Computed values

lanthanum oxytelluride in P3̄m1, #164 | LDA | hole mass (harmonic mean over directions): 0.538 m_e
Ga₂CoNb in P4/mmm, #123 | PET-OMat-S (machine-learned potential) | lowest optical phonon at the zone centre (negative if imaginary): 126.3 cm⁻¹
PbHf₃O₈ in Immm, #71, -1% biaxial strain in the (001) plane | HSE12 | calculated smallest direct gap: 3.620 eV
GaFeIrSc in F4̄3m, #216 | MACE-MPA-0 (machine-learned potential) (remark: without LO-TO splitting) | top optical phonon: 237 cm-1
BaSr₂BN₃ in P4/mmm, #123 | vdW-DF3-opt2 | energy of formation: -1.02 eV/atom
Ga₂InB₂As₅ in Imm2, #44 | r²SCAN+D3(BJ)-ATM | mean electron mass: 0.22 m_e
Cu₂TiY in P4/mmm, #123 | HSE06 (remark: doubtful; without LO-TO splitting) | top optical phonon: 207 cm-1
AlWTi in I4mm, #107 | r²SCAN | energy of formation: -0.15 eV/atom
Mo₂ReNbSe₈ in Pmm2, #25, +1.5% biaxial strain in the (010) plane | HSE06 | density of states within about 0.4 eV of the Fermi level: 0.271 states/eV per atom
CsCuSe in Cmcm | AM05 (remark: doubtful: it relaxed to a cell whose proportions differ from the given one's by over 8%) | volume: 39.1 Å³/atom
MgCd4Se5 in R3m, +2.4% biaxial strain in the (0001) plane | HSE06 (remark: without LO-TO splitting) | top optical phonon: 294 cm-1
delafossite CuInO₂ | r²SCAN | volume: 13.8 Å³/atom; vs observed: volume 13.60 Å³/atom (diffraction)